Calculated properties

With DFT (r2SCAN), we obtain for tetragonal La3CSb (P4/mbm, No. 127) (rich: C) a surface formation energy of the most favourable termination of the easiest face at the C-rich extreme of 0.35 J/m² and a work function Φ for the most stable facet and termination at the C-rich limit of 2.49 eV. Calculations on the (0001) surface of Fe6CoGe (R-3m) with RPBE yield an E_ad of H using RPBE of -0.37 eV, an energy of adsorption of CH3 (GGA-RPBE) of 1.03 eV and a H adsorption energy minus CH3 adsorption energy (RPBE) of -1.39 eV. Calculations on the (001) surface plane of tetragonal AcNbO4 (I4_1/a, No. 88) with HSE06, as a correction to r²SCAN yield an electron affinity χ calculated with HSE06 of 1.81 eV and an IP (HSE06) of 7.86 eV. With DFT (r2SCAN), we obtain for tetragonal ZrCd8Zn7Si16P32 (I-4, No. 82) a density ρ of 3.70 g cm⁻³ and a cohesive energy of 3.56 eV per atom. Calculations on Ba2(O2)F2 (C2/m) with DFT (r2SCAN) yield a mean atomic volume of 18.0 Å³/atom. With DFT (r2SCAN), we obtain for monoclinic LaAu3Ge2 (C2/m, No. 12) a calculated band-gap energy of 0.00 eV. Calculations on monoclinic Sr8Y3Cu8ZrNb4O32 (Cm, No. 8) with DFT (r2SCAN) yield a density ρ of 5.88 g cm⁻³, a formation energy with respect to competing phases of 39 meV atom⁻¹, a cohesive energy of 5.84 eV per atom and a DOS(E_F) of 0.08 per eV per atom. Calculations on the (111) surface plane of tetragonal Ta4NiB (P4/mcc, No. 124) (without spin polarization) with DFT (r2SCAN) yield a surface energy σ of 3.20 J/m². Calculations on Al2VO5 (C2/c) with DFT (r2SCAN) yield a mean atomic volume of 9.2 Å³/atom. Calculations on triclinic Ba7BiW16O48 (P1, No. 1) with r²SCAN+U yield a net spin moment of 0.24 Bohr magnetons per atom. With BEEF-vdW, we obtain for the Cl interstitial (Cl_i) in cubic NiCu3 (Pm-3m, No. 221) a Cl binding energy (one added atom) of -3.24 eV, an effective volume of one added chlorine atom of 27.8 Å³ and a net cell magnetic moment change ΔM for one added Cl atom of 0.00 μ_B. With an estimate of Ce³⁺'s light (r²SCAN+U ΔSCF and a learned potential's force constants), we obtain for YF3 (P-3c1) an estimated Stokes shift for trivalent cerium of 0.35 eV and an estimated spectral width of each of the two luminescence bands of trivalent cerium at 300 K of 236 meV. Calculations on tetragonal HgCdTe2 (P-4m2, No. 115) with HSEsol yield a calculated E_g (direct) of 0.67 eV, a density ρ of 6.95 g cm⁻³ and a formation energy with respect to competing phases of 4 meV atom⁻¹. With DFT (LDA), we obtain for hexagonal Zr5Sn3 (P6_3/mcm, No. 193) a shear modulus μ of 61 GPa and a Young's modulus E of 157 GPa. With r²SCAN+rVV10, we obtain for monoclinic BiCdO2Cl (P2_1/m, No. 11) a shear modulus μ of 21 GPa and a Young's modulus E of 56 GPa. With DFT (r2SCAN), we obtain for tetragonal Rb2ZnSnSe4 (I-42m, No. 121) a density ρ of 4.70 g cm⁻³, a formation energy with respect to competing phases of 12 meV atom⁻¹ and a cohesive energy of 3.05 eV per atom.